Sn3S5Se (P3m1), on the lattice of V3S5Se by r2SCAN+D3(BJ) → average nearest-neighbour interatomic distance 2.509 Å, average nearest-neighbor distance at the 6-coordinate Sn site 2.523 Å
L12 Pt3Zr (Pm-3m), +1.5% biaxial strain in the (001) plane, other dimensions held by LDA → softest optical mode frequency at q = 0 (negative if unstable) 109.4 cm^-1
As2S3 (Pnma) by vdW-DF2 → cell volume per atom 25 Å³ per atom; vs lab value: As2S3 (P21/c): volume = 23.38 Å³/atom (diffraction)
NiRhHg3Mg (C2/m) by r2SCAN+rVV10 → mean density of states in a window of roughly ±0.2 eV centred on EF 0.417 states/eV per atom
Ti3Bi2 (R-3m) by r2SCAN → softest optical mode frequency at q = 0 (negative if unstable) 71.21 cm^-1
ordered CsLaS0.5Se1.5 (P3m1), -0.75% biaxial strain in the (0001) plane by rMS-RPBEl → elastic strain energy 0.992 meV/atom, average in-plane normal stress (+ tensile, − compressive) -0.515 GPa
HgZn3Se2Te2 (P3m1), +3% uniaxial strain along [11-20] by N12 (remark: without LO-TO splitting) → top zone-centre optical mode 217 cm^-1
KHfF5 (Immm) by HSE06+BSE → binding energy Eb of the lowest-energy direct exciton 3.633 eV, first bright exciton energy EX 6.536 eV, n_BSE(589 nm) 1.436
Zr2PdAl3 (R-3m), +1.5% uniaxial strain along [1-100] by EAM (force field) (remark: doubtful: it relaxed to a cell whose proportions differ from the given one's by over 8%) → elastic strain energy 1.160 meV/atom, uniaxial stress σ (positive in tension) 1.323 GPa
ordered FeSi0.5Ge0.5 (P4/mmm) by LDA → mean density of states in a window of roughly ±0.2 eV centred on EF 0.319 states/eV per atom, Fermi-surface average of vF 2.391 10⁵ m/s, arithmetic mean of the Voigt and Reuss shear moduli 93.15 GPa, E_VRH 248.3 GPa, C11 365.4 GPa, C12 228.6 GPa
MoZrN2 (Pmmn) by optB88-vdW (remark: doubtful: it includes the strain energy of another functional's geometry) → enthalpy of formation -1.4 eV per atom
Nb2Ta2CN (Imm2), on the lattice of Ta2Mo2CN by r2SCAN+SOC → mean density of states in a window of roughly ±0.2 eV centred on EF 0.691 states/eV per atom
NbCs2OF5 (I4mm) by PBEsol → cell volume per atom 21 Å³ per atom
CoAsO4 (C2/m), +1.2% biaxial strain in the (100) plane by HISS → calculated min. direct gap 5.358 eV
magnesium orthosilicate (Mg2SiO4) (Fd-3m), +1.5% uniaxial strain along [111] by rigid-ion Morse (force field) → cell volume per atom 10 Å³ per atom; vs lab value: unstrained Mg2SiO4 (Fd-3m): volume = 9.36 Å³/atom (diffraction)
FeNbF6 (Fm-3m) by PBEsol → softest optical mode frequency at q = 0 (negative if unstable) 36.57 cm^-1
RbF2 (I4/mmm) by PBEsol+D3 → calculated band-gap energy 0.0 eV
KAg2PO4 (I-42m) by r2SCAN+D4 → enthalpy of formation -1.6 eV per atom
LiCuAl2Te4 (I-4) by PBEsol → harmonic average of the effective mass of holes over crystal directions 0.355 m_e, arithmetic mean of the Voigt and Reuss shear moduli 18.22 GPa, E_VRH 47.82 GPa, C11 58.13 GPa, C12 33.16 GPa
Cu2ScGdO2Te2 (P4mm) by TASK → electron effective mass m* 1.15 m_e
Pd2LaCaSb2 (P-3m1), on the lattice of BaLaPd2Sb2 by r2SCAN → softest optical mode frequency at q = 0 (negative if unstable) 36.84 cm^-1
Al2RhV5 (P-4m2) by HISS → calculated band-gap energy 0.0 eV
wurtzite beryllium telluride (P6_3mc), +1.5% biaxial strain in the (11-20) plane, other dimensions held by HSE06 → calculated min. direct gap 3.497 eV, elastic strain energy 4.596 meV/atom, average in-plane normal stress (+ tensile, − compressive) 2.200 GPa; vs lab value: unstrained BeTe (zinc blende, F-43m): smallest direct gap = 4.1 eV (300 K, optical reflection)
Ga5AlAs4Sb2 (Pmm2) by PBEsol → arithmetic mean of the Voigt and Reuss shear moduli 37.40 GPa, E_VRH 93.45 GPa, polycrystalline Poisson's ratio ν (Hill average) 0.249, Vickers hardness (empirical model) 5.648 GPa, longitudinal sound speed in the polycrystalline material 4.652 km s⁻¹, transverse acoustic velocity vT in polycrystalline form 2.688 km s⁻¹
ordered Zn2Se0.5S0.5Po (I-4) by PBEsol → C13 45.28 GPa, C33 74.54 GPa, C44 33.99 GPa, polycrystalline Poisson's ratio ν (Hill average) 0.308, longitudinal sound speed in the polycrystalline material 3.668 km s⁻¹, transverse acoustic velocity vT in polycrystalline form 1.931 km s⁻¹
ordered Na0.5Li1.5SrSe2 (Cm) by HSE06 → bulk elastic modulus 37 GPa
In5NSb4 (I-4) by PBEsol → C44 29.79 GPa, polycrystalline Poisson's ratio ν (Hill average) 0.313, longitudinal sound speed in the polycrystalline material 3.688 km s⁻¹, transverse acoustic velocity vT in polycrystalline form 1.923 km s⁻¹, θD^el 207.4 K
TiPtCu4 (F-43m), +1.5% shear strain between [110] and [001] by PBEsol → mean density of states in a window of roughly ±0.2 eV centred on EF 0.412 states/eV per atom, elastic strain energy 0.615 meV/atom, τ_shear 1.097 GPa
Mg2RaTeS2 (Immm) by LDA → electron effective mass m* 0.34 m_e
AuSbS3 (Cmc2_1) by rVV10 (remark: doubtful: the gap is so narrow that the bands may be inverted) → electron effective mass m* 0.66 m_e
GaNiLu (P-6m2), on the lattice of LaNiGa by AM05 → calculated band-gap energy 0.0 eV
Cr3Co4Zn (R-3m) by HSE06 (remark: doubtful: the cell isn't fully relaxed) → total magnetic moment per atom 2.3 μB/atom